Simulation summary

When Y₂NCl₂ in P3̄m1 is calculated with r²SCAN+D4, the width of the clear window above the lowest plasmon is 0.00 eV, the width of the hyperbolic range of photon energy is 1.11 eV, the chroma C* is 21, the lightness L* is 46, the redness a* is 20 and the yellowness b* is -7.

We ran DFT-r2SCAN on chalcopyrite zinc silicon arsenide in I4̄2d and found that its volume is 21 Å³/atom.

We ran DFT-r2SCAN on ruthenium disulfide(101) surface in Pnnm and found that its surface energy is 1.1 J/m2.

When chalcopyrite SnBeAs₂ (temperature: 300) is calculated with DFT-r2SCAN, the lattice thermal conductivity along c at 300 K by the Boltzmann equation in r2SCAN is 23.96 W/(m K).

We ran r²SCAN+U on CuZnO2 in C2 and found that its largest atomic moment is 0.65 μB, its magnetisation is 0.00 T and its lead of parallel spins over the best other order is -44 meV per magnetic atom.

When Ba4Bi2Cd2O10(O2) in Amm2 is calculated with r²SCAN+rVV10, the density is 7.31 g/cm³, the energy above competing phases is 113 meV/atom, the cohesive energy is 4.40 eV/atom and the states at Fermi level is 0.14 per eV per atom.

When lead hafnate in Pbam is calculated with DFT-HSE06, the computed least direct gap is 3.82 eV. When it is measured, the band gap is 3.4 eV (perovskite, optical measurement).

When thallium(I) sulfide in P3̄m1 is calculated with HSE06+D3, the magnetic moment is 0.0 μB/atom.